zinc-blende CdSe (F-43m), +2.25% uniaxial deformation along [111], cell otherwise fixed by HSE06 => CBM effective mass 0.11 mₑ [lab value: CdSe (F-43m): electron mass 0.119 m_e (film, doped, 10.5 nm, 4.2 K, cyclotron resonance)]
beta-O₃W (Pbcn), -1% equibiaxial strain in (001) by HSE06 (remark: doubtful: the result may have an error that comes from the set-up or the analysis) => CBM effective mass 0.41 mₑ [lab value: unstrained O3W (P21/c): electron mass 0.9 m_e (298 K, approximate value)]
BaBi₂CaZn (Cmc2₁) by r2SCAN => CBM effective mass 0.26 mₑ
MgSc₂Te₄ (R-3m) by rev-vdW-DF2 => CBM effective mass 0.59 mₑ
Ga2Te2ClBr (Cm) by vdW-DF-cx => CBM effective mass 0.41 mₑ
HfNO₂Y (I2₁2₁2₁) by PBEsol => CBM effective mass 0.54 mₑ
CdPbSe₂ (I-42d) by GLLB-SC (remark: doubtful) => CBM effective mass 0.52 mₑ
Pb₃Se₂Te₂Zn (Pmm2) by MS-B86bl (remark: doubtful) => CBM effective mass 0.22 mₑ
Ge3Si3N8 (R3), +1.5% uniaxial strain along [0001] by r2SCAN => CBM effective mass 0.34 mₑ
1T-HfSe₂, under uniaxial strain of +1.5% in the [0001] direction by optB88-vdW => CBM effective mass 0.46 mₑ
O₅TiW (Pmc2₁) by PBEsol => CBM effective mass 0.98 mₑ
MgZn3Se4 (P3m1), on the lattice of MgZn3S4 by PBEsol => CBM effective mass 0.13 mₑ
C₈H₆I₄ (P-1), at 1.5 GPa by r2SCAN+D3(BJ) (remark: doubtful) => CBM effective mass 3.13 mₑ
MgO₆Sn₅ (P4mm), at 3 GPa by rev-vdW-DF2 (remark: doubtful: the gap is so narrow that the bands may be inverted) => CBM effective mass 0.30 mₑ
GeO₈Si₂Sn (P3) by r2SCAN => CBM effective mass 0.64 mₑ
Ca6SO2I6 (P-31m) by vdW-DF-cx => CBM effective mass 0.70 mₑ